Within r2SCAN, orthorhombic Mo4NbTi [Cmmm] is found to have a cell volume per atom of 16 Å^3/atom. Within r2SCAN, Y4Hf3 [I4/mmm] is found to have a cell volume per atom of 28 Å^3/atom. monoclinic GaIn7Se5S3 [Pm] was studied in rVV10, where its cell volume per atom equals 29 Å^3/atom. Within r2SCAN, Nb12SeS3 [Fm-3] is found to have a cell volume per atom of 16 Å^3/atom. Within r2SCAN, rhombohedral Cu3CoPd4O8 [R-3m] is found to have a cell volume per atom of 11 Å^3/atom. NaInSe2 [R-3m] was studied in PET-MAD-S 1.6 (machine-learned potential), where its cell volume per atom equals 24 Å^3/atom. Measurements on NaInSe2 (R-3m) find a volume of 23.79 Å³/atom (diffraction). Within r²SCAN+rVV10, trigonal Y3AsS2 [P-3m1] is found to have a cell volume per atom of 22 Å^3/atom. Within PBEsol, trigonal WAl2O6 [P-31m] is found to have a cell volume per atom of 9 Å^3/atom.